First-principles data

## CaTeO$_{3}$ [Pnma]
r2SCAN+rVV10 results
bulk modulus: 72 GPa

## BaSr3Zr4O12 [P4/mmm]
r2SCAN results
bulk modulus: 167 GPa

## Rb$_{3}$ScV$_{2}$O$_{8}$ [P$\bar{3}$m1]
r2SCAN results
bulk modulus: 57 GPa

## Heusler Ni$_{2}$TiGa
r2SCAN results
bulk modulus: 185 GPa

## InRh$_{2}$S$_{4}$ [Fd$\bar{3}$m]
r2SCAN results
bulk modulus: 83 GPa

## Ni$_{3}$Cu$_{4}$Zn [C2/m]
r2SCAN results
bulk modulus: 179 GPa

## Ti4Ge3Si [P21/m]
r2SCAN results
bulk modulus: 141 GPa

## Hf3GaC2 [P63/mmc]
PBEsol results
bulk modulus: 169 GPa

## inverse perovskite Ba$_{3}$SiO
r2SCAN results
bulk modulus: 41 GPa

## Nb$_{3}$Ga$_{2}$ [P4/mbm]
r2SCAN results
bulk modulus: 179 GPa

## In$_{2}$MoO$_{6}$ [P321]
r2SCAN+rVV10 results
bulk modulus: 167 GPa

## Zr$_{4}$ZnSi [P4/mcc]
r2SCAN results
bulk modulus: 116 GPa

## Cs$_{2}$KAuGe$_{4}$ [Pmmn]
r2SCAN results
bulk modulus: 20 GPa

## Y$_{6}$Se$_{3}$S$_{2}$ [R$\bar{3}$m]
r2SCAN results
bulk modulus: 79 GPa

## LuMoO$_{4}$ [C2/c]
r2SCAN+rVV10 results
bulk modulus: 180 GPa

## HgNiO$_{2}$ [R$\bar{3}$m]
r2SCAN results
bulk modulus: 131 GPa

## TiGeSe [P4/nmm]
r2SCAN results
bulk modulus: 112 GPa

## NaSn$_{3}$Se$_{4}$ [I4/mmm]
r2SCAN+rVV10 results
bulk modulus: 55 GPa

## Ba$_{3}$Pd$_{2}$Zn [Pnma]
r2SCAN results
bulk modulus: 25 GPa

## Mg$_{7}$RuBe$_{8}$Si$_{16}$P$_{32}$ [P1]
r2SCAN results
bulk modulus: 89 GPa

## TaMnIr$_{2}$ [P4/mmm]
r2SCAN results
bulk modulus: 248 GPa

## Er$_{2}$C$_{2}$Se [C2/c]
r2SCAN results
bulk modulus: 90 GPa

## Cu$_{3}$GaTe$_{4}$ [Pmn2$_{1}$]
r2SCAN+rVV10 results
bulk modulus: 61 GPa

## Ni2SiO4 [Pnma]
r2SCAN results
bulk modulus: 165 GPa
experimental value: bulk modulus = 165 GPa (olivine, 300 K, Brillouin spectroscopy)

## Y$_{4}$SnN$_{3}$ [P6$_{3}$/mmc]
r2SCAN results
bulk modulus: 126 GPa

## Ba3IrIn [P21/c]
r2SCAN+rVV10 results
bulk modulus: 20 GPa

## AlSe [P6$_{3}$/mmc]
r2SCAN+rVV10 results
bulk modulus: 31 GPa

## Ti4NiSb2 [I4/mcm]
r2SCAN results
bulk modulus: 97 GPa

## Ta$_{24}$W$_{7}$Sb [Fmmm]
r2SCAN results
bulk modulus: 219 GPa

## Sr5Mn5O13 [P4/m]
r2SCAN+U results
bulk modulus: 134 GPa

## La$_{4}$Sn$_{5}$Si$_{2}$ [P2/m]
r2SCAN results
bulk modulus: 62 GPa

## HgTi(BO3)2 [R-3]
r2SCAN results
bulk modulus: 147 GPa